## NaGe3P3 (Pmc2_1, #26)
GGA-PBE results
formation energy: -0.19 eV/atom

## Ba3ThSe7 (Imm2)
BEEF-vdW results
formation energy: -1.70 eV/atom

## BaMnF4 (Cmc2_1, #36)
vdW-DF3-opt2 results
formation energy: -3.25 eV/atom

## hausmannite (Mn3O4)
SCAN results
remark: without LO-TO splitting
highest zone-center phonon: 640 cm-1
lab value: highest zone-centre phonon = 660 cm⁻¹ (tetragonal spinel, single crystal, 300 K, Raman scattering)

## α-SnSe (Pnma, #62)
r2SCAN+D3 results
electronic permittivity: 14.8
lab value: electronic permittivity = 18 (single crystal, along b, 295 K, far-infrared reflectance)

## vacancy-ordered double perovskite Cs2TeBr6
GGA-PBE results
volume: 40.4 Å³/atom
lab value: volume = 35.71 Å³/atom (diffraction)

## perovskite KZnF3 (Pm-3m, #221)
HSE06+D3 results
static dielectric constant: 8.5
lab value: static permittivity = 8.85

## Co2SiO4 (Pnma)
HSE results
theoretical band gap: 4.11 eV

## B31 RhGe
vdW-DF3-opt2 results
lattice constant a: 5.683 Å
lattice constant b: 3.317 Å
lattice constant c: 6.438 Å
lab value: a = 5.7, b = 3.25, c = 6.48 Å (diffraction, on the paper's own axes)

## LiGaSe2 (Pna2_1, #33)
r²SCAN results
volume: 23.5 Å³/atom
lab value: volume = 22.98 Å³/atom (diffraction)

## CsYTe3O8 (R-3, #148)
PBE+D3 results
lattice constant a: 7.361 Å
lattice constant c: 29.013 Å
lab value: a = 7.377, c = 28.933 Å (298 K, diffraction)

## Rb(H2SeO3)(HSeO3) (P2_12_12_1, #19)
vdW-DF3-opt2 results
lattice constant a: 5.892 Å
lattice constant b: 6.166 Å
lattice constant c: 17.707 Å
lab value: a = 5.899, b = 6.243, c = 17.909 Å (diffraction, on the paper's own axes)

## CuAu-type NbIr
LAK results
bulk modulus: 253 GPa
lab value: bulk modulus = 301 GPa (CuAu type)

## Bi2Hg3S2Cl8 (C2/m, #12), lattice parameters and atomic positions from r2SCAN+rVV10
r2SCAN+rVV10's gap plus its shift to 300 K, by r2SCAN's harmonic phonons, and in part a learned potential's expansion of a structure that it relaxed and DFT didn't results
theoretical band gap: 2.72 eV
lab value: band gap = 3.26 eV (optical measurement)

## α-Li3N
vdW-DF2 results
formation energy: -0.61 eV/atom
lab value: formation enthalpy = -165 kJ/mol, or -0.428 eV/atom (298 K)

## barium hexaferrite (BaFe12O19)
GGA-PBE results
remark: the same as without the splitting, since it is a metal in PBE
highest phonon at Γ with LO-TO splitting: 590 cm⁻¹